Q: What does r²SCAN give for TiCo2PtSi5 (P3m1)?
A: The V/N is 14.1 Å3/atom.

Task: estimate the PBEsol result for Na2CoS2 (No. 72).
Answer: electronic DOS in a window of about ±0.2 eV centered on the Fermi energy 0.821 states/eV per atom, spin polarization P close to the Fermi level -67.04 %, arithmetic mean of the Voigt and Reuss shear moduli 17.26 GPa, isotropic Young's modulus in the Voigt–Reuss–Hill (VRH) scheme 45.09 GPa, highest spin moment of any atom 2.114 μ_B and Poisson's ratio (Voigt–Reuss–Hill average) 0.306

Q: What does PBEsol give for L12 Ni3Au (remark: without LO-TO splitting)?
A: The highest optical phonon frequency at Γ is 256 cm-1.

Q: What does PBEsol give for KTlHg2Sb2 (No. 164)?
A: The B_0 is 25 GPa.

Q: What does HSE06 give for GaAl4N5 (I4/m) (-4.5% uniaxial strain along [100], other dimensions held)?
A: The theoretical direct gap E_g,dir is 5.707 eV, the directional harmonic mean hole mass ⟨1/m_h*⟩⁻¹ is 0.584 m_e, the strain energy per atom is 31.66 meV/atom and the uniaxial stress σ (positive in tension) is -28.61 GPa.

Q: What does r2SCAN-L give for CrH3 (No. 221)?
A: The magnetic moment per atom is 0.61 μB per atom.

Task: estimate the PBEsol+D3 result for O (P41212).
Answer: magnetic moment per atom 1.00 μB per atom

Q: What does r2SCAN+D3(BJ) give for PdHF6 (No. 12) (+1.5% biaxial strain in the (001) plane, other dimensions held)?
A: The average nearest-neighbor distance is 1.596 angstrom, the shortest Pd–X distance (X in the first shell) is 1.867 angstrom and the longest Pd bond length in the first coordination shell is 1.940 angstrom.

Q: What does r²SCAN give for In4AlAs4Sb (Imm2)?
A: The B_0 is 57 GPa.

Task: estimate the PBEsol result for La2NiAlO6 (No. 148) (spins alternating (10-10) planes).
Answer: magnetic moment per atom 0.00 μB per atom

Task: estimate the rev-vdW-DF2 result for TiSeTe (P21/m).
Answer: E_form -0.93 eV/atom

Task: estimate the PET-OMat-S (machine-learned potential) result for Ni4Re (I4/m).
Answer: E_form -0.05 eV/atom

Task: estimate the HSE06 result for ZnP2 (No. 33) (at 20 GPa).
Answer: V/N 16.6 Å3/atom
In the lab, ZnP2 (P41212) at ambient pressure shows a volume of 19.99 Å³/atom (diffraction).

Q: What does PET-OMat-S (machine-learned potential) give for Mg2BeS2Te (No. 36) (remark: without LO-TO splitting)?
A: The highest optical phonon frequency at Γ is 517 cm-1.

Q: What does rMGGAC give for Hf2VS6 (No. 148) (at 2 GPa)?
A: The spin polarization P close to the Fermi level is 92.64 % and the highest spin moment of any atom is 1.259 μ_B.

Task: estimate the rVV10 result for FeMoS4Cl (No. 129).
Answer: V/N 24.8 Å3/atom